| formula | space group | case | method | remark | computed smallest direct gap [eV] | measured |
|---|---|---|---|---|---|---|
| BaTiO3 | Amm2 | - | GW (G0W0 from PBE) | - | 4.584 | BaTiO3 (tetragonal, P4mm): smallest direct gap 3.13 eV (single crystal, 298 K, from k^2 extrapolation, optical absorption edge) |
| YGaAl₂N₄ | P3m1 | in the InGaAl₂N₄ lattice | HSE06 | - | 3.740 | - |
| ordered SnS₀.₅Se₁.₅ | C2 | - | HSE06@PBE | - | 2.035 | - |
| Ti₃SiC₄ | P-43m | - | PBEsol | - | 0.647 | - |
| 14H-SiC | - | (0001) biaxial strain, ε = +3% | PBE0@PBE | - | 4.542 | unstrained SiC (cubic, F-43m): smallest direct gap 6.0 eV (300 K) |
| ordered Sn₀.₁₂₅Si₀.₈₇₅C | P3m1 | ε_[0001] = -1%, uniaxial | GFN1-xTB (tight binding) | - | 2.615 | - |
| C | Fd-3m | under 4 GPa | GW (G0W0 from PBE) | - | 7.393 | C (diamond, Fd-3m) at ambient pressure: smallest direct gap 7.3 eV |
| YLaCl₆ | P-6 | - | HSE03 | - | 5.311 | - |
| ordered Sn₀.₇₅Si₀.₂₅O₂ | C2/m | - | HSE06 | - | 2.703 | - |
| BaCaHf2O6 | P4/mmm | at 6 GPa | HSE06@PBE | - | 5.530 | - |
| BAlP₂ | P3m1 | - | PBE | - | 1.207 | - |
| ordered Mg₀.₇₅Zn₀.₂₅O | P4/mmm | - | RPBE | - | 3.171 | - |
| ScCu3Se3 | R-3 | -1.5% biaxial strain in the (0001) plane | PBE0 | - | 2.342 | - |
| TaNbO5 | I4mm | - | PBEsol | - | 1.290 | - |
| ordered PbHf₀.₅Ti₀.₅S₃ | Pmm2 | - | PBE | - | 1.113 | - |
| beta-Sn3N4 | P63/m | started as P63/m | WC | doubtful: the gap is so narrow that the bands may be crossed or inverted | 0.082 | Sn3N4 (Fd-3m): band gap 1.6 eV (powder, soft X-ray absorption and emission spectroscopy) |
| GaAl₂N₃ | Cm | ordered, space group Cm, 50% unlike pairs | HSE06@PBE | - | 4.500 | GaAl2N3 (alloy, P63mc): band gap 4.87 eV (film, optical transmittance and reflectance) |
| YScAlN₃ | P3m1 | (0001) biaxial strain, ε = +1% | r²SCAN0 | - | 3.685 | - |
| Zn3As2 | Ia-3 | +1% biaxial strain in the (001) plane | B3LYP | doubtful: the step to a band edge, which was taken from another method's bands, may not hold here | 1.146 | unstrained Zn3As2 (I41/acd): band gap 1.0 eV |
| AlBN₂ | P-4m2 | - | HSE06@PBE | - | 4.436 | - |
| ordered In₀.₅Al₀.₅N | P3m1 | - | PBEsol0 | - | 2.724 | In0.5Al0.5N (alloy, wurtzite, P63mc): optical gap 2.56 eV (film, sputtered on sapphire, degenerate n-type 10^20-10^21 cm-3, Burstein-Moss shifted) |
| RuTe₂ | Pa-3 | (001) biaxial strain, ε = +1% | B3LYP | - | 1.434 | - |
| ordered In₀.₇₅Ga₀.₂₅Se₀.₅S₀.₅ | P3m1 | - | GW (G0W0 from PBE) | - | 1.275 | - |
| ordered AlP₀.₅As₀.₅ | R3m | uniaxially strained by +1% along [0001], zero transverse strain | HSE06@PBE | - | 2.998 | - |
| 2H-Si | - | - | PBE | - | 1.047 | Si (Fd-3m): smallest direct gap 3.4 eV (298 K, at Γ) |
| La₃TaO₇ | C222₁ | - | PBEsol | - | 3.740 | La3TaO7 (orthorhombic weberite, Cmcm): band gap 4.6 eV |
| BaCdAsF | P4/nmm | - | PBE0@PBE | - | 2.298 | - |
| ordered Si₁.₅Ge₀.₅C | Cc | - | PW91 | - | 0.202 | - |
| Zn3S2Se | P3m1 | - | HSE06@PBE | - | 2.594 | - |
| AlSb | F-43m | - | HSE03 | - | 1.854 | smallest direct gap 2.22 eV |
| 2H delafossite CuInO₂ | - | - | HSE06 | - | 2.416 | - |
| ordered W₀.₂₅Mo₀.₇₅S₀.₇₅Te₁.₂₅ | Pm | under 3 GPa | PBE0@PBE | - | 2.050 | - |